Computed values

* SrHfSe6, sheet: DFT-PBEsol average DOS within approximately ±0.2 eV of the Fermi level 0.324 states/eV per atom
* tetragonal hafnium oxide, -1% biaxial strain in the (001) plane: DFT-PBE strain energy E_s 3.946 meV/atom, mean in-plane stress (negative in compression) -5.932 GPa
* fluorite-type cobalt disilicide, +3% uniaxial strain along [111]: PET-OMat-S (machine-learned potential) lowest q = 0 optical phonon frequency ν_opt (minus sign if imaginary) 297.2 1/cm
* In4Al2N3P3 (Cm): PET-OMat-S (machine-learned potential) heat of formation -0.2 eV per atom
* zinc-blende cadmium sulfide (F-43m), at 1 GPa: LDA+SOC theoretical energy band gap 0.9 eV; vs lab value: CdS (cubic, F-43m) at ambient pressure: band gap 2.48 eV
* TiPt2S6 (P-3m1), on the lattice of TiSn2S6: PBE+D3(BJ) average nearest-neighbor distance 2.422 angstrom, mean bond length between the Pt site and its 6 nearest neighbours 2.400 angstrom
* ferroelectric lithium niobate (R3c), -1.6% uniaxial strain along [0001]: DFT-PBEsol static relative permittivity 40; vs lab value: unstrained LiNbO3 (R3c): static permittivity 28 (single crystal, 298 K, component along modulating field)
* AlB3N2Sb2 (P3m1), at 1 GPa: DFT-PBE mass density 5.282 g/cm³, average nearest-neighbor distance 1.870 angstrom, d_avg (Sb site to first-shell neighbours) 2.478 angstrom
* MgPd3 (Cmmm), -1.2% uniaxial strain along [001]: DFT-PBE volume 16 A^3/atom
* gamma-titanium monohydride (P42/mmc), +2.4% biaxial strain in the (001) plane, other dimensions held: DFT-r2SCAN average nearest-neighbor distance 1.893 angstrom, minimum first-shell coordination distance d_min of Ti 1.893 angstrom, longest center-to-vertex distance in the Ti coordination polyhedron 1.893 angstrom
* Mg4Ge2SnSiN8 (P1): HSE06@PBE theoretical energy band gap 3.7 eV
* Hf2S3Se, sheet: HSE06@PBE CBM depth below vacuum 4.7 eV
* InAl2P3 (Imm2): DFT-PBEsol (remark: without LO-TO splitting) top zone-centre optical mode 438 1/cm
* GeSSe (P3m1): rev-vdW-DF2 lowest q = 0 optical phonon frequency ν_opt (minus sign if imaginary) 114.2 1/cm
* MgFBr (P63/mmc), -1.2% uniaxial strain along [1-100]: DFT-PBEsol volume 23 A^3/atom
* CdInAlO4 (R3m), -0.75% biaxial strain in the (0001) plane: DFT-PBEsol (remark: doubtful) static relative permittivity 10
* Td-tungsten ditelluride, -1.2% biaxial strain in the (001) plane: r²SCAN+D3(BJ) longest center-to-vertex distance in the Te coordination polyhedron 2.807 angstrom, strain perpendicular to the (001) plane 1.157 %
* Co6InGe6 (P6/mmm): DFT-PBE net spin moment 0.0 μ_B/atom
* Cd2TiO4 (Pbam): DFT-PBE bulk modulus 139 GPa
* HfNbP2 (P-6m2): DFT-PBE average DOS within approximately ±0.2 eV of the Fermi level 0.424 states/eV per atom
* Hf2TiO6 (Immm): DFT-PBEsol (remark: without LO-TO splitting) top zone-centre optical mode 666 1/cm
* lithium iron(III) pyrophosphate (P21): DFT-PBEsol cell length a 4.860 angstrom, cell parameter along the b axis 8.113 angstrom, lattice constant c 6.994 angstrom, mass density 3.018 g/cm³, average nearest-neighbor distance 1.607 angstrom, β (conventional cell) 109.1 °; vs lab value: a = 4.809, b = 8.057, c = 6.928 Å (neutron powder diffraction, on the paper's own axes)
* Fe2Se3O9 (P63/m): PBE+U cell length a 8.143 angstrom, lattice constant c 7.498 angstrom; vs lab value: a = 7.872, c = 7.326 Å (single crystal, single-crystal X-ray diffraction)
* Ge2SSe (R-3m): DFT-PBE heat of formation -0.2 eV per atom
* Ti2MoN3 (P-3m1): PET-OMAD-S (machine-learned potential) bulk modulus 285 GPa
* TiGe (F-43m): GW (G0W0@PBE) (remark: doubtful: the step to a band edge, which was taken from another method's bands, may not hold here) theoretical energy band gap 0.4 eV
* NaLiNb2O6 (R3): DFT-PBE cell length a 5.401 angstrom, lattice constant c 14.02 angstrom, mass density 4.385 g/cm³, average nearest-neighbor distance 1.961 angstrom, minimum first-shell coordination distance d_min of Na 2.336 angstrom, longest center-to-vertex distance in the Na coordination polyhedron 2.524 angstrom
* Ga4SeS3 (P3m1), +0.5% biaxial strain in the (0001) plane: PBE+D3(BJ) theoretical minimum direct band gap 1.279 eV
* Heusler Ni2ZnGe: DFT-PBEsol bulk modulus 176 GPa
* Sb2Se2Te, nanosheet, +1.6% biaxial strain in its plane: SevenNet-0 (machine-learned potential) strain energy E_s 2.730 meV/atom, avg. in-plane σ_2D (tension > 0) 0.895 N/m
* Si7C9 (Pmm2), at 1 GPa: DFT (LDA) average DOS within approximately ±0.4 eV of the Fermi level 0.063 states/eV per atom
* CsCdBr3 (P63/mmc), +1% uniaxial strain along [0001], other dimensions held: PBE0 theoretical minimum direct band gap 4.655 eV; vs lab value: unstrained CsCdBr3 (P63/mmc): optical gap 4.1 eV (experimental value quoted from earlier work)